DFT results

DFT (r2SCAN) gives Li3MnZr2Se6 (space group C2/m) a magnetization M of 0.00 μ_B/atom.

r2SCAN+rVV10 predicts that C12H13CuN3O8 (space group P-1, #2) has a magnetization M of 0.00 μ_B/atom.

r2SCAN+rVV10 gives VTe2 (space group R-3m) a magnetization M of 0.00 μ_B/atom.

r2SCAN+rVV10 predicts that Pd2VSe3 (space group P2_1/m, #11) has a magnetization M of 0.00 μ_B/atom.

DFT (r2SCAN) predicts that Na3PdIn2O6 (space group C2/m, #12) has a magnetization M of 0.00 μ_B/atom.

r2SCAN+U+rVV10 predicts that CsMoH2Cl8 (space group P-1) has a magnetization M of 0.00 μ_B/atom.

DFT (r2SCAN) gives FeNiIr2 (space group I-4m2) a magnetization M of 1.00 μ_B/atom.

r2SCAN+U gives In3VO6 (space group R-3, #148) a magnetization M of 0.20 μ_B/atom.

r2SCAN+U gives Co4InO8 (space group Cm) a magnetization M of 0.08 μ_B/atom.

DFT (r2SCAN) gives Li3NpSn2Se6 (space group C2/m, #12) a magnetization M of 0.00 μ_B/atom.

DFT (r2SCAN) predicts that Y3Co6Ga2 (space group Im-3m, #229) has a magnetization M of 0.67 μ_B/atom.

r2SCAN+U predicts that Rb2KNpF8 (space group I-4m2, #119) has a magnetization M of 0.17 μ_B/atom.

DFT (r2SCAN) predicts that MnIr2Te6 (space group C2/m, #12) has a magnetization M of 0.34 μ_B/atom.

DFT (r2SCAN) gives Rh2PdPt (space group P4mm, #99) a magnetization M of 0.00 μ_B/atom.

DFT (r2SCAN) predicts that Fe5RhAl6 (space group Cmmm, #65) has a magnetization M of 0.00 μ_B/atom.

DFT (r2SCAN) gives Fe8As (space group I4/mmm, #139) a magnetization M of 2.39 μ_B/atom.

r2SCAN+U predicts that Ra2CrNpO6 (space group Fm-3m, #225) has a magnetization M of 0.10 μ_B/atom.

DFT (r2SCAN) gives TiV3Ga2 (space group C2/m, #12) a magnetization M of 0.00 μ_B/atom.

r2SCAN+U+rVV10 predicts that Cs2CaFeI6 (space group C2/m, #12) has a magnetization M of 0.00 μ_B/atom.

DFT (r2SCAN) gives Gd2Sc2Tl2O (space group I4/mmm, #139) a magnetization M of 0.00 μ_B/atom.

DFT (r2SCAN) predicts that Sr2CaZn (space group Imm2, #44) has a magnetization M of 0.00 μ_B/atom.

DFT (r2SCAN) gives Cu4O(SeO3)3 (space group P-1, #2) a magnetization M of 0.00 μ_B/atom.

DFT (r2SCAN) predicts that LiBa3RuO6 (space group R-3c, #167) has a magnetization M of 0.00 μ_B/atom.

DFT (r2SCAN) gives KNa3RuO5 (space group C2/m, #12) a magnetization M of 0.00 μ_B/atom.

r2SCAN+rVV10 predicts that Rb3NpPu2Se6 (space group C2/m) has a magnetization M of 1.17 μ_B/atom.

r2SCAN+U+rVV10 predicts that TlMnInBr6 (space group P-31c, #163) has a magnetization M of 0.00 μ_B/atom.

DFT (r2SCAN) gives V3Ni2Rh3 (space group Pmmm) a magnetization M of 0.00 μ_B/atom.

DFT (r2SCAN) predicts that K2Os3NbO12 (space group C2, #5) has a magnetization M of 0.00 μ_B/atom.

r2SCAN+U gives layered lithium iron(III) oxide a magnetization M of 0.00 μ_B/atom.

r2SCAN+rVV10 predicts that Rb2EuCl5 (space group Pnma, #62) has a magnetization M of 0.75 μ_B/atom.

DFT (r2SCAN) gives Fe3Pt3Cu2 (space group Immm, #71) a magnetization M of 1.30 μ_B/atom.

In the lab, BaRuO3 (3C cubic perovskite, Pm-3m) shows a saturation moment per atom of 0.16 μB. DFT (r2SCAN) predicts that 6H-barium ruthenate has a magnetization M of 0.40 μ_B/atom.